Computed values

Calculations on tetragonal HfRuIr$_{6}$ [No. 123] with HSE06 yield a cell volume per atom of 14.5 Å^3/atom. Calculations on In2Al2P3As [R3m] (+1% uniaxial strain along [0001]) with mBEEF yield a cell volume per atom of 23.7 Å^3/atom. With HSE06, we obtain for Cd3Zn2S4Se [R3m] a cell volume per atom of 23.8 Å^3/atom. With PBEsol, we obtain for orthorhombic Pd$_{3}$Ag [No. 65] a cell volume per atom of 15.0 Å^3/atom. Calculations on tetragonal ordered FeGa$_{0.5}$Al$_{0.5}$ [No. 139] with PBEsol yield a cell volume per atom of 11.5 Å^3/atom. Calculations on β-SrCN2 [R-3m] with PET-OMat-S (machine-learned potential) yield a cell volume per atom of 17.7 Å^3/atom. In experiments on it, the volume is 17.12 Å³/atom (293 K, diffraction). Calculations on triclinic CuAgGeS$_{2}$Te [No. 1] with r2SCAN+D3(BJ) yield a cell volume per atom of 22.5 Å^3/atom. With r2SCAN+rVV10, we obtain for SrTiNiAs2 [I-4m2] a cell volume per atom of 20.0 Å^3/atom. Calculations on monoclinic ZrMoS$_{4}$ [No. 6] ((001)-plane biaxial strain: -1.5%) with r2SCAN+D3(BJ) yield a cell volume per atom of 19.3 Å^3/atom. Calculations on tetragonal SrBe$_{2}$N$_{2}$ [No. 140] with LDA yield a cell volume per atom of 11.4 Å^3/atom. Experimentally, it has a volume of 11.93 Å³/atom (diffraction). With r2SCAN, we obtain for Rb7LiO4 [P-43m] a cell volume per atom of 24.0 Å^3/atom. Calculations on hexagonal TiAg$_{3}$ [No. 194] with r2SCAN yield a cell volume per atom of 17.3 Å^3/atom. With PET-OMAD-S+D3(BJ) (machine-learned potential), we obtain for tetragonal CaZnSi$_{2}$N$_{4}$ [No. 82] a cell volume per atom of 10.9 Å^3/atom. Calculations on hexagonal ScAlCO [No. 186] (uniaxial strain ∥ [1$\bar{1}$00]: -0.8%) with r2SCAN yield a cell volume per atom of 11.6 Å^3/atom. Experimentally, unstrained ScAlCO (R-3m) has a volume of 11.55 Å³/atom (293 K, diffraction). With optB86b-vdW, we obtain for cubic Lu$_{3}$InS [No. 221] a cell volume per atom of 24.6 Å^3/atom. With HISS, we obtain for tetragonal ordered CdS$_{0.5}$Se$_{0.5}$ [No. 141] ((001)-plane biaxial strain: -1.5%) a cell volume per atom of 21.0 Å^3/atom. Calculations on tetragonal Ti$_{4}$AgAl$_{5}$ [No. 123] with HSE03 yield a cell volume per atom of 16.1 Å^3/atom. Calculations on orthorhombic Zr$_{2}$AuGa [No. 65] with r2SCAN+rVV10 yield a cell volume per atom of 18.9 Å^3/atom. With PET-OMAD-S (machine-learned potential), we obtain for cubic ordered Sr$_{0.25}$Ca$_{0.75}$F$_{2}$ [No. 221] a cell volume per atom of 13.9 Å^3/atom. With PET-MAD-S 1.6 (machine-learned potential), we obtain for trigonal CsLiZrF$_{6}$ [No. 149] a cell volume per atom of 18.5 Å^3/atom. With HSE06+D3(BJ), we obtain for trigonal ordered NbS$_{1.25}$Se$_{0.75}$ [No. 156] a cell volume per atom of 19.1 Å^3/atom. Calculations on TlRbHgTe [F-43m] with r2SCAN yield a cell volume per atom of 36.1 Å^3/atom. With GAM, we obtain for AuAgIn3Sn [Pmm2] (at 1.5 GPa) a cell volume per atom of 26.5 Å^3/atom. Calculations on tetragonal Y$_{4}$Zr [No. 87] with rev-vdW-DF2 yield a cell volume per atom of 29.0 Å^3/atom. With MACE-MPA-0 (machine-learned potential), we obtain for monoclinic AgBO$_{2}$ [No. 12] a cell volume per atom of 13.4 Å^3/atom. Calculations on CuHg2InSe4 [Cm] with MACE-MPA-0 (machine-learned potential) yield a cell volume per atom of 28.1 Å^3/atom. With GFN1-xTB (tight binding), we obtain for spinel CdGa$_{2}$O$_{4}$ a cell volume per atom of 12.3 Å^3/atom. Calculations on ceria (CeO2) [Fm-3m] (+1.5% biaxial strain in the (111) plane) with PET-OMat-S+D3(BJ) (machine-learned potential) yield a cell volume per atom of 13.5 Å^3/atom. As measured, unstrained CeO2 (Fm-3m) has a volume of 13.18 Å³/atom (298 K, diffraction). Calculations on Cd3Hg3Se2S4 [Cm] with Stillinger-Weber (force field) yield a cell volume per atom of 25.9 Å^3/atom. Calculations on hexagonal Hf$_{4}$AlC$_{2}$Te [No. 187] with PBEsol yield a cell volume per atom of 16.7 Å^3/atom. Calculations on CdAs2 [I4122] (at 4.5 GPa) with LDA yield a cell volume per atom of 21.9 Å^3/atom. Calculations on CsRbAgSb [Ama2] with r2SCANh yield a cell volume per atom of 40.5 Å^3/atom.